Computed values

| formula | space group | method | result | measured |
|---|---|---|---|---|
| cubic PbCd₆O₈ | Fm3̄m | HSE06 | computed direct band gap 1.29 eV; computed band gap with SOC 1.28 eV; crystallographic density Dx 8.02 g/cc; energy above the lowest-energy combination of other phases 17 meV per atom | - |
| monoclinic Pt₂SnO₆ | C2/m | HSE06 | computed direct band gap 2.69 eV; crystallographic density Dx 9.52 g/cc; energy above the lowest-energy combination of other phases 30 meV per atom | - |
| Ga4SnO8 | C2/m | HSE06 | computed direct band gap 4.09 eV | - |
| monoclinic Ga₆GeAs₄Se₅ | C2 | HSE06 | computed direct band gap 1.49 eV | - |
| cubic Tl₃TaSe₄ | I4̄3m | r2SCAN+rVV10 | computed direct band gap 2.42 eV | - |
| trigonal Pb₄La₄Ti₇O₂₄ | P3̄ | r2SCANh | computed direct band gap 3.50 eV; computed band gap with SOC 3.40 eV; crystallographic density Dx 7.31 g/cc; energy above the lowest-energy combination of other phases 31 meV per atom | - |
| tetragonal AlTiTaO₆ | P4₂nm | r2SCAN | computed direct band gap 2.48 eV | - |
| rhombohedral CaBi₂Te₄ | R3̄m | HSE06 | computed direct band gap 1.24 eV | - |
| tetragonal Ba₂IrH₅ | I4mm | r2SCAN | computed direct band gap 0.46 eV | - |
| monoclinic BaV₂O₆ | C2/m | HSE06 | computed direct band gap 4.51 eV; computed band gap with SOC 4.46 eV | - |
| BaMg2Si2O7 | Cmcm | HSE06 | computed direct band gap 6.25 eV | - |
| trigonal ordered K₀.₅Na₀.₅Cu₃S₂ | P3̄m1 | HSE06 | computed direct band gap 1.99 eV | - |
| monoclinic TaON | P2₁/c | HSE06 | computed direct band gap 2.23 eV | TaON (C2/m): smallest direct gap 2.59 eV (powder, optical) |
| Ag2Au2SiSe4 | C2 | HSE06 | computed direct band gap 1.78 eV | - |
| chalcopyrite MgSiN2 | I-42d | HSE06 | computed direct band gap 4.96 eV | MgSiN2 (Pna21): smallest direct gap 6.35 eV (film, optical transmittance) |
| rhombohedral CsCl₂F | R3m | HSE06 | computed direct band gap 4.60 eV | - |